formula	space group	observed	theory	remark	result
LiCaRhCl₆	P3̄1c, trigonal	-	r2SCAN	-	net magnetic moment μ 0.00 μB per atom
KCuThS₃	Cmcm, orthorhombic	-	DD-r2SCANH with spin-orbit coupling	-	offset of the lowest direct gap above the band gap computed with DD-r²SCANH 0.04 eV
LaScO₃	R3̄c, rhombohedral	LaScO3 (perovskite, Pnma): density 5.786 g/cm³ (from unit-cell volume)	r2SCAN	-	theoretical density 5.79 g/cc; cohesive energy 7.11 eV atom⁻¹
Ta₂O₂Cl₅	C2/m, monoclinic	-	r2SCAN+rVV10	-	atomic volume 21.5 Å³ per atom
wurtzite MnO	P63mc	-	r2SCAN+rVV10	-	net magnetic moment μ 0.00 μB per atom
CaLaRe₄Si₄C₂	P4/mmm, tetragonal	-	r2SCAN	-	atomic volume 15.4 Å³ per atom
MnTiI₂Cl₂	P3̄m1, trigonal	-	r2SCAN+U+rVV10	-	highest magnetic moment on any atom 4.56 μB; μ_0M 0.00 T; magnetic energy difference ΔE = E_other − E_FM (lowest-energy other order) -15 meV per magnetic atom
FeTa3S6	P6322	-	r2SCAN	the magnetic order is undecided	net magnetic moment μ 0.34 μB per atom
LiCrVF₆	P4₂nm, tetragonal	-	PBE	-	atomic volume 11.5 Å³ per atom
double perovskite Ba2NiMoO6	Fm-3m	volume 13.03 Å³/atom (diffraction)	PBE	-	atomic volume 13.3 Å³ per atom
NiMn2F6	P2	-	r2SCAN+U	-	calculated direct band gap 3.61 eV
Bi₂O₂Se	P3̄m1, trigonal	-	r2SCAN+D4	-	theoretical density 9.14 g/cc; energy relative to competing phases 77 meV/atom
Rb₇Mn₂F₁₁	Cmmm, orthorhombic	-	r2SCAN+U	-	enthalpy of formation -2.92 eV atom⁻¹
SrHfO3	R-3	SrHfO3 (Pnma): band gap 6.1 eV (film, spectroscopic ellipsometry); SrHfO3 (perovskite): density 7.74 g/cm³ (from unit-cell volume)	PBE0	-	calculated direct band gap 7.00 eV; theoretical density 7.04 g/cc; energy relative to competing phases 69 meV/atom
Co₈P	I4/mmm, tetragonal	-	r2SCAN	-	theoretical density 8.65 g/cc; energy relative to competing phases 153 meV/atom; cohesive energy 4.58 eV atom⁻¹; DOS(E_F) 0.95 per eV per atom
Ca₂MnNbO₆	P2₁/c, monoclinic	-	PBE	-	highest magnetic moment on any atom 3.12 μB; μ_0M 0.00 T; absolute value of the spin polarization at E_F 0.0 %; magnetic energy difference ΔE = E_other − E_FM (lowest-energy other order) -6 meV per magnetic atom
Li₂MgTiO₄	P4/nmm, tetragonal	-	PBE	-	enthalpy of formation -2.63 eV atom⁻¹
Tl₃SbS₃	R3m, rhombohedral	-	r2SCAN+rVV10	-	theoretical density 7.13 g/cc; energy relative to competing phases -8 meV/atom; cohesive energy 3.15 eV atom⁻¹
NaLi₂AgTa₄O₁₂	Immm, orthorhombic	-	r2SCAN	-	net magnetic moment μ 0.00 μB per atom
CuMn₂O₄	Imma, orthorhombic	CuMn2O4 (Fd-3m): volume 10.25 Å³/atom (diffraction)	r2SCAN+rVV10	-	atomic volume 10.5 Å³ per atom
ZrIn₂	I4₁/amd, tetragonal	formation enthalpy -114.6 kJ/mol, or -0.3959 eV/atom (298 K, drop solution calorimetry in liquid aluminium)	r2SCAN	-	enthalpy of formation -0.40 eV atom⁻¹
α-quartz SiO₂	P3₁21, trigonal	band gap 9.0 eV (quartz, approximate)	r2SCAN	-	calculated E_g 6.60 eV
UHf₄N₅	R3̄m, rhombohedral	-	r2SCAN	the magnetic order is undecided	highest magnetic moment on any atom 1.60 μB; μ_0M 0.00 T; absolute value of the spin polarization at E_F 0.0 %; magnetic energy difference ΔE = E_other − E_FM (lowest-energy other order) -4 meV per magnetic atom
KAuBr₄	C2/c, monoclinic	KAuBr4 (P21/c): density 4.84 g/cm³ (pycnometry)	r2SCAN+rVV10	-	theoretical density 4.94 g/cc; cohesive energy 2.61 eV atom⁻¹
Na₁₁Mn₂I₄Cl₁₁	I4̄m2, tetragonal	-	r2SCAN+U+rVV10	-	theoretical density 2.92 g/cc
Ra2GdWO6	I4/mmm	-	r2SCAN+U	-	theoretical density 9.39 g/cc; energy relative to competing phases -26 meV/atom
Cs₂LiAuCl₆	C2/m, monoclinic	-	DD-r2SCANH with spin-orbit coupling	-	offset of the lowest direct gap above the band gap computed with DD-r²SCANH 0.12 eV
Ag2MoO4	Fd-3m	volume 14.45 Å³/atom (298 K, diffraction)	the RPA on the volume (on PBEsol's orbitals)	-	V_RPA 14.59 Å³ per atom
Ru8B7P	Amm2	-	r2SCAN	-	enthalpy of formation -0.34 eV atom⁻¹
CsLiZn₂Br₆	I4/mcm, tetragonal	-	r2SCAN+rVV10	-	net magnetic moment μ 0.00 μB per atom
Mg₂InAsI₄	P3m1, trigonal	-	optB86b-vdW	-	enthalpy of formation -0.75 eV atom⁻¹
Pb₂ZnWO₆	I4mm, tetragonal	-	r2SCAN+rVV10	-	atomic volume 13.2 Å³ per atom